Computed values

compound, space group, case, method, remark, result, observed
Mg1 Te3 Zn2, #8, -, DD-RSH-CAM, -, calculated energy gap 2.50 eV, -
C4H6O2S2, #2, -, rVV10, -, cell volume per atom 10.5 A^3/atom, "volume 10.92 Å³/atom (153 K, diffraction)"
Au2 In1 Sc3, #123, -, r²SCAN, -, bulk modulus 96 GPa, -
B1 Os6 Si2, #189, in the Fe6BSi2 lattice, r²SCAN, -, mean NN distance 2.252 angstrom; average distance from the Os site to the atoms in its nearest-neighbour shell 2.521 angstrom, -
Fe5 O12 Y3, #230, -, rev-vdW-DF2+U, -, net spin moment 1.25 μB per atom, "saturation moment per atom 0.248 μB (garnet, magnetisation versus temperature)"
SnGeTe3, P21/c, -, r²SCAN0, -, calculated energy gap 1.46 eV, -
Pd6 Sc1 Ta1, #123, -, r²SCAN, -, calculated energy gap 0.00 eV, -
Bi1 O4 Ta1, #12, -, r²SCAN+D3(BJ), -, E_f -2.10 eV/atom, -
Ba3IrO6, C2/m, +2.4% biaxial strain in the (010) plane, HSE06, doubtful: two programs disagree under PBEsol, largest local spin magnetic moment μ_spin 1.722 Bohr magnetons; E_strained − E_unstrained 7.752 meV atom⁻¹, -
CsScH2P2O8, P21/c, -, HSE06, -, calculated lowest direct bandgap 7.134 eV, -
ordered GaI0.5Br0.5, #12, -, HSE06+D3, -, unit cell dimension a 8.924 angstrom; cell length b 4.623 angstrom; c 14.34 angstrom; ρ_calc 4.016 g/cc; mean NN distance 2.563 angstrom; cell angle beta (conventional cell) 104.5 °, -
C1 N1 Ti1 Zr1, #160, -2.4% axial strain in the [1-100] direction, LDA, -, electronic density of states near the Fermi level (within about 0.2 eV) 0.311 states/eV per atom; average Fermi velocity 6.455 10⁵ m/s, -
Cs2USe4, I4/mmm, -, HSE06, -, second-order elastic constant C13 7.18 GPa; second-order elastic constant C33 27.67 GPa; second-order elastic constant C44 3.52 GPa; Poisson's ratio ν_H in the Hill approximation 0.296, -
Ca6 P5 Sb1, #157, -, GAM, -, directional harmonic mean hole mass ⟨1/m_h*⟩⁻¹ 0.519 m₀, -
Bi1 In1 S2, #166, "under biaxial strain of +2.4% in the (0001) plane, other dimensions fixed", optPBE-vdW, -, "electronic density of states near the Fermi level (within about 0.2 eV) 0.165 states/eV per atom; average Fermi velocity 9.897 10⁵ m/s; E_strained − E_unstrained 9.828 meV atom⁻¹; average in-plane normal stress (+ tensile, − compressive) 2.422 GPa", -
PtMo2Se2Te4, P-6m2, -, r²SCAN+rVV10, -, E_f -0.17 eV/atom, -
ordered Sc3Sn0.5Ge0.5S2, #12, +2% axial strain along [010] at fixed cross-section, PBEsol, -, "electronic density of states near the Fermi level (within about 0.4 eV) 0.571 states/eV per atom; E_strained − E_unstrained 3.101 meV atom⁻¹; σ (uniaxial, tension positive) 2.705 GPa", -
P1 Pt1 Ru1, #216, -, RPA@r²SCAN, -, E_f -0.41 eV/atom, -
Cs2 F6 Tc1, #164, -, PBEsol, -, reflectivity at 589 nm 7.362 %; n(589 nm) 1.745; 589 nm extinction coefficient 0.000; n(193 nm) 1.762; 193 nm extinction coefficient 0.029, -
ReMoSe4, Cmm2, -, rev-vdW-DF2, -, cell volume per atom 20.7 A^3/atom, -
Ba1 Cl1 P1 Sr1, #160, -, PET-MAD-S 1.6 (machine-learned potential), -, lowest ω_opt(Γ) (< 0 if imaginary) 84.82 1/cm, -
Au4 Hg3, #71, -, PBEsol, -, cell volume per atom 18.5 A^3/atom, -
Au1 Cl3, #14, pressure: 8 GPa, LDA, -, calculated energy gap 0.83 eV, -
As2 Bi4 Se3, #164, +1.5% axial strain along [1-100] at fixed cross-section, r²SCANh, -, calculated lowest direct bandgap 0.946 eV, -